DFT results

hexagonal MnScO3 by HSE06 hybrid DFT => calculated E_g^dir 2.76 eV, density ρ 4.50 g cm⁻³ [observed: density 4.35 g/cm³]
Gd4BiO4Cl (Cmmm) by HSE06 hybrid DFT => calculated E_g^dir 2.39 eV
lithium hexafluorogermanate (P321, #150) by r2SCAN meta-GGA => density ρ 3.60 g cm⁻³, decomposition energy (negative if stable) -68 meV/atom, E_coh 4.33 eV per atom
lithium thioindate (Fd-3m, #227) by r2SCAN meta-GGA => density ρ 4.11 g cm⁻³, decomposition energy (negative if stable) 39 meV/atom, E_coh 3.57 eV per atom [observed: LiInS2 (Pna21): density 3.52 g/cm³ (single crystal, as-grown, yellowish)]
radium magnesium uranium oxide (Ra2MgUO6) (Fm-3m, #225) by HSE06 hybrid DFT => net magnetization 0.00 Bohr magnetons per atom
intermetallic IrBi2 (P2_1/c, #14) by r2SCAN meta-GGA => net magnetization 0.00 Bohr magnetons per atom
europium palladium silicide (EuPd3Si2) (P6/mmm, #191) by DFT (PBE) => net magnetization 1.19 Bohr magnetons per atom
W7Ir11Zn2 (Pmm2) by DFT (PBE) => B_0 301 GPa
strontium lead manganese oxide (Sr3Pb2Mn5O15) (P4/mmm, #123) by r2SCAN+U => FM stabilisation energy with both spin configurations on a common structure -45.0 meV per magnetic atom, change in E_AFM − E_FM per 1% volume expansion 6.64 meV per magnetic atom, moment magnitude with parallel spin alignment relative to that with antiparallel alignment 1.07, magnitude of the change in the energy difference between parallel and antiparallel spin configurations on 1% volume expansion 6.64 meV per magnetic atom, absolute volumetric strain at which the two magnetic states would have equal energy 5.2 %
intermetallic GdAg6Zn (Fm-3m, #225) by r2SCAN meta-GGA => net magnetization 0.00 Bohr magnetons per atom
intermetallic U2ReOs2 (Cmcm, #63), spin-paired calculation by r2SCAN meta-GGA => formation enthalpy -0.08 eV per atom
Ba3Sr2Fe3O12 (R3m) by r2SCAN+U => density ρ 5.86 g cm⁻³, decomposition energy (negative if stable) 91 meV/atom, density of states at the Fermi level 0.27 per eV per atom
orthorhombic CrVO4 (Cmcm) by r2SCAN+U => density ρ 4.01 g cm⁻³
mercury rhodium oxide (HgRh2O4) (Fd-3m, #227) by r2SCAN meta-GGA => net magnetization 0.00 Bohr magnetons per atom
intermetallic MnFeSn4 (P4/m, #83) by r2SCAN meta-GGA => formation enthalpy 0.07 eV per atom
CrRuO4 (I41md) by r2SCAN meta-GGA => atomic volume 10.2 Å³/atom
EuSi(PO4)2 (R-3, #148) by r2SCAN meta-GGA => calculated energy gap 1.87 eV
LiVSiO4 (Cmcm, #63) by r2SCAN+U => highest magnetic moment on any atom 1.52 Bohr magnetons, spontaneous magnetization 0.00 T, energy change from FM to the most stable non-FM ordering -42 meV per magnetic atom
YCoC (P42/mmc) by DFT (PBE) => highest magnetic moment on any atom 0.69 Bohr magnetons, spontaneous magnetization 0.00 T, spin polarization ratio at the Fermi energy (absolute value) 0.0 %, energy change from FM to the most stable non-FM ordering -10 meV per magnetic atom
chromium niobium fluoride (CrNbF6) (I4/mmm, #139) by PBE+U => highest magnetic moment on any atom 3.11 Bohr magnetons, spontaneous magnetization 0.00 T, energy change from FM to the most stable non-FM ordering -28 meV per magnetic atom
dipotassium ditelluride (I4/mcm, #140) by r2SCAN meta-GGA => net magnetization 0.00 Bohr magnetons per atom
aluminum vanadium oxide (AlV2O4) (I4_1/amd, #141) by r2SCAN+U => highest magnetic moment on any atom 1.82 Bohr magnetons, energy change from FM to the most stable non-FM ordering -194.6 meV per magnetic atom
intermetallic ReRu2Rh2Ir3 (Cmmm, #65) by DFT (PBE) => B_0 323 GPa
LiGaS2 (Pna21) by DFT (PBE) => calculated energy gap 2.94 eV [observed: band gap 4.15 eV (orthorhombic Pna21, single crystal, optical absorption)]
KNaLiP (P21/m) by LAK => atomic volume 24.0 Å³/atom
lithium yttrium nickel oxide (Li2Y4NiO8) (C2/m, #12) by r2SCAN+rVV10 => formation enthalpy -3.03 eV per atom
Ba2CuO2I2 (C2/m, #12) by r2SCAN+rVV10 => formation enthalpy -1.94 eV per atom
sodium silver iodide (NaAgI2) (I4_1/amd, #141) by HSE06 hybrid DFT => calculated energy gap 2.99 eV
SrZn2N2 (P-3m1) by G0W0 with the Wannier-Mott model (from r2SCAN) => lowest direct exciton energy (G0W0+BSE) 1.62 eV
BiIr2SbS2 (P2_1, #4) by HSE06 hybrid DFT => calculated energy gap 1.40 eV
Fe2GeO5 (I41/amd) by r2SCAN+U => highest magnetic moment on any atom 4.02 Bohr magnetons, spontaneous magnetization 0.00 T, energy change from FM to the most stable non-FM ordering -59.9 meV per magnetic atom
Ca4TeSeS2 (R-3m, #166) by HSE06 hybrid DFT => calculated E_g^dir 2.98 eV